{"formula": "ordered In0.5Al0.5Sb0.5As0.5", "sg": "R3m, no. 160", "xc": "DFT (PBE)", "remark": "without LO-TO splitting", "highest-frequency Γ mode without LO–TO splitting [cm^-1]": 294}
{"formula": "Sn3NiAu2", "sg": "R-3c, no. 167", "xc": "DFT (PBEsol)", "remark": "without LO-TO splitting", "highest-frequency Γ mode without LO–TO splitting [cm^-1]": 199}
{"formula": "GeSiO4", "sg": "Cmmm", "case": "+2.4% uniaxial strain along [100]", "xc": "DFT (PBE)", "remark": "without LO-TO splitting", "highest-frequency Γ mode without LO–TO splitting [cm^-1]": 830}
{"formula": "cubic STO", "case": "+1.5% uniaxial strain parallel to [001]", "xc": "DFT (PBE)", "remark": "without LO-TO splitting", "highest-frequency Γ mode without LO–TO splitting [cm^-1]": 508, "lab value": "unstrained SrTiO3 (cubic perovskite, Pm-3m): highest zone-centre phonon 546.1 cm⁻¹ (single crystal, 300 K, FTIR reflectivity)"}
{"formula": "WNbSi4", "sg": "I41/amd", "xc": "MACE-MPA-0 (machine-learned potential)", "remark": "without LO-TO splitting", "highest-frequency Γ mode without LO–TO splitting [cm^-1]": 402}
{"formula": "HfZrS4", "sg": "P-4m2", "xc": "r2SCAN+D3(BJ)+SOC", "remark": "without LO-TO splitting", "highest-frequency Γ mode without LO–TO splitting [cm^-1]": 392}
{"formula": "CuCaSe2", "sg": "P4/mmm, no. 123", "xc": "SevenNet-0 (machine-learned potential)", "remark": "without LO-TO splitting", "highest-frequency Γ mode without LO–TO splitting [cm^-1]": 172}
{"formula": "thallium lead iodide (TlPbI3)", "sg": "Pm-3m, no. 221", "xc": "DFT (PBE)", "remark": "without LO-TO splitting", "highest-frequency Γ mode without LO–TO splitting [cm^-1]": 70}
{"formula": "ordered AlP0.25As0.5Sb0.25", "sg": "Amm2, no. 38", "xc": "DFT (PBE)", "remark": "without LO-TO splitting", "highest-frequency Γ mode without LO–TO splitting [cm^-1]": 379}
{"formula": "hexagonal-diamond germanium", "sg": "P6_3/mmc, no. 194", "case": "-2.4% biaxial strain parallel to (10-10), zero out-of-plane strain", "xc": "GFN1-xTB (tight binding)", "remark": "without LO-TO splitting", "highest-frequency Γ mode without LO–TO splitting [cm^-1]": 253, "lab value": "unstrained Ge (4-layer polytype, P63/mmc): highest zone-centre phonon 299 cm⁻¹ (powder, Raman)"}
{"formula": "chalcopyrite cadmium silicon arsenide", "case": "+1.5% (001) biaxial strain", "xc": "PBE+D3(BJ)", "remark": "without LO-TO splitting", "highest-frequency Γ mode without LO–TO splitting [cm^-1]": 384}
{"formula": "ordered Sc0.75In0.25N", "sg": "Pm-3m, no. 221", "case": "-0.8% (001) biaxial strain", "xc": "DFT (PBE)", "remark": "without LO-TO splitting", "highest-frequency Γ mode without LO–TO splitting [cm^-1]": 534}
{"formula": "silver chromium diselenide (AgCrSe2)", "sg": "R3m, no. 160", "case": "+0.5% (0001) biaxial strain", "xc": "DFT (PBE)", "remark": "without LO-TO splitting", "highest-frequency Γ mode without LO–TO splitting [cm^-1]": 262, "lab value": "unstrained AgCrSe2 (R3m): highest zone-centre phonon 263.7 cm⁻¹ (single crystal, in the basal plane, 14 K, infrared reflectivity)"}
{"formula": "SnZnTi4C2", "sg": "P-6m2, no. 187", "xc": "PET-OMat-S (machine-learned potential)", "remark": "without LO-TO splitting", "highest-frequency Γ mode without LO–TO splitting [cm^-1]": 622}
{"formula": "ordered AlTe0.5Se0.375S0.125", "sg": "P3m1, no. 156", "xc": "PET-OMat-S+D3(BJ) (machine-learned potential)", "remark": "without LO-TO splitting", "highest-frequency Γ mode without LO–TO splitting [cm^-1]": 449}
{"formula": "AuCu2In", "sg": "F-43m", "xc": "SevenNet-l3i5 (machine-learned potential)", "remark": "without LO-TO splitting", "highest-frequency Γ mode without LO–TO splitting [cm^-1]": 141}